Calculated properties

crystal, symmetry, case, theory, remark, volume [Å3/atom], observed
Sc5BiTe4, Immm, -, PET-MAD-S 1.6 (machine-learned potential), -, 25.8, -
ZrRh6Al, P4/mmm, +1% biaxial strain in the (001) plane, PBEsol, -, 14.3, -
Ni5Ba6O15, R32, at 3 gigapascals, PBEsol, -, 13.2, -
Si4Ge3Sn, Pmm2, -, PBEsol, -, 22.7, -
Sn3GaAg2Ca2, Cm, at 0.5 gigapascals, r2SCAN, -, 23.6, -
Ta2Zr4SiC4, C2/m, at 4 gigapascals, SevenNet-l3i5 (machine-learned potential), -, 14.4, -
SnSrBaO4, Cmc2_1, -, rigid-ion Morse (force field), doubtful, 15.7, -
Al3Cu8CoTi4, P4/mmm, at 8 gigapascals, EAM (force field), -, 13.2, -
Zr2IrNi3Si4, P-4m2, +0.5% biaxial strain in the (001) plane, PET-OMat-S (machine-learned potential), -, 14.2, -
C22H14N2, P2_1/c, -, r2SCAN+rVV10, -, 9.0, "volume 9.59 Å³/atom (293 K, diffraction)"
Na2CsPO4, I-42m, -, r2SCAN, -, 15.7, -
nickel trialuminide (NiAl3), Pmmm, (001) plane strained biaxially by -0.8%, PBEsol, -, 13.8, -
cubic gallium nitride, -, +0.8% [110] uniaxial strain, Stillinger-Weber (force field), -, 11.5, unstrained GaN (P63mc): volume 11.52 Å³/atom (diffraction)
Zr4Pt4SiGe3, Pm, -, HISS, -, 16.7, -
IrRu, P-3m1, -, BLYP, -, 14.9, -
A15 Mo3Pt, Pm-3n, -, r2SCAN, -, 15.5, volume 15.50 Å³/atom (diffraction)
CsIF, I4/mmm, -, r2SCAN, -, 34.4, -
InTe2, C2/m, -, WC, -, 30.6, -
Zn4SeTe2S, Cm, +0.8% [001] uniaxial strain, SG4, -, 24.3, -
Ge3S2Te4, P3m1, (0001) plane strained biaxially by -1%, rev-vdW-DF2, -, 24.7, -
PbSnFe, Ima2, "AFM, alternating (110) planes", r2SCAN, -, 21.2, -
chalcopyrite CuBSe2, I-42d, +1% biaxial strain in the (100) plane, PBEsol, -, 16.8, -
manganese monogermanide (MnGe), P2_13, (111) plane strained biaxially by +2%, r2SCAN, doubtful, 14.2, -
WNbNaO6, P-42_1m, -, HSE06, -, 12.4, -